DFT results

cubic Li-Cr-Ru compound LiCrRu₂ in Fm-3m, #225; MACE-MPA-0 (machine-learned potential); E_form: 0.1 eV atom⁻¹
cubic calcium lanthanum tantalum oxide (CaLaTa₂O₆) in Fm-3m, #225; MACE-MPA-0 (machine-learned potential); E_form: -2.9 eV atom⁻¹
HfSiN2O in Cc; r²SCAN; E_form: -2.0 eV atom⁻¹
cubic niobium nitride; PBE+SOC; E_form: -1.0 eV atom⁻¹; vs expt.: NbN (phase not stated): formation enthalpy = -237.7 kJ/mol, or -1.232 eV/atom (298 K)
orthorhombic ordered Mg₀.₂₅Cd₀.₂₅Zn₀.₅O in Amm2, #38; PBEsol; E_form: -1.6 eV atom⁻¹
Li5HfNAs2 in P4/mmm; LDA; E_form: -0.9 eV atom⁻¹
monoclinic GeSiW in Cm, #8; PBE (remark: doubtful: it includes the strain energy of another functional's geometry); E_form: -0.1 eV atom⁻¹
Sc5AlN6 in C2/m; r²SCAN; E_form: -2.0 eV atom⁻¹
orthorhombic Ho-Cr-Mn-Sn compound HoCr₂Mn₄Sn₆ in Cmm2, #35; PBE; E_form: -0.1 eV atom⁻¹
monoclinic ordered Ge₀.₁₂₅Si₀.₈₇₅ in Pm, #6; WC (remark: doubtful: it includes the strain energy of another functional's geometry); E_form: 0.0 eV atom⁻¹
WMoS2Se2 in Pm; r2SCAN+D3(BJ); E_form: -0.8 eV atom⁻¹
NaGaSSe in R3m; r2SCAN+D3(BJ); E_form: -1.0 eV atom⁻¹
trigonal STe₅Zn₆ in P31m, #157; r²SCAN; E_form: -0.6 eV atom⁻¹
HfZrO4 in I41/a; PBEsol; E_form: -3.6 eV atom⁻¹
tetragonal Cu₂HgSe₄Si in I-4, #82; PBE+D3; E_form: -0.2 eV atom⁻¹
trigonal NiPb₂Se₂Te in P3m1, #156; PBE (remark: doubtful: it includes the strain energy of another functional's geometry); E_form: -0.3 eV atom⁻¹
hexagonal ordered W₀.₅Mo₀.₅SeTe in P-6m2, #187; LDA; E_form: -0.4 eV atom⁻¹
Ba2ZrSnO6 in P4/mmm; vdW-DF-cx (remark: doubtful: it includes the strain energy of another functional's geometry); E_form: -3.0 eV atom⁻¹
cubic Sn-In compound SnIn₂ in Fm-3m, #225; PBE; E_form: 0.0 eV atom⁻¹
rhombohedral lead zinc selenide (Pb₃ZnSe₄) in R-3m, #166; LAK (remark: doubtful: it includes the strain energy of another functional's geometry); E_form: -0.6 eV atom⁻¹
orthorhombic O₅PW in Pnma, #62; PBE (remark: doubtful: it includes the strain energy of another functional's geometry); E_form: -2.1 eV atom⁻¹
tetragonal strontium zirconium tin oxide (Sr₂ZrSnO₆) in I4/m, #87; r²SCAN; E_form: -3.0 eV atom⁻¹
trigonal Al₄In₂NSb₅ in P3m1, #156; PET-OMAD-S (machine-learned potential); E_form: 0.0 eV atom⁻¹
trigonal AsB₂N in P3m1, #156; r²SCAN; E_form: 0.1 eV atom⁻¹
CrFePd6 in I4mm; LDA (remark: doubtful); E_form: 0.0 eV atom⁻¹
trigonal Cd₄S₃Se₃Zn₂ in P3m1, #156; PET-OMat-S (machine-learned potential); E_form: -0.6 eV atom⁻¹
ZrO2 in Pnma; PBEsol; E_form: -3.4 eV atom⁻¹; vs expt.: ZrO2 (P21/c): formation enthalpy = -1097 kJ/mol (298 K, NIST-JANAF thermochemical tables)
orthorhombic ordered Sn₀.₅Si₁.₅GeC in Amm2, #38; PET-OMat-S (machine-learned potential); E_form: 0.4 eV atom⁻¹
orthorhombic barium hafnium tin oxide (Ba₃HfSn₂O₉) in Cmmm, #65; PBEsol; E_form: -2.7 eV atom⁻¹
tetragonal O₂PbSSn in P4/mmm, #123; RPBE; E_form: -0.7 eV atom⁻¹
Y2Sc5GaN8 in C222; PBEsol; E_form: -1.7 eV atom⁻¹
trigonal Cu₆S₅Se in P3m1, #156; PBEsol; E_form: -0.2 eV atom⁻¹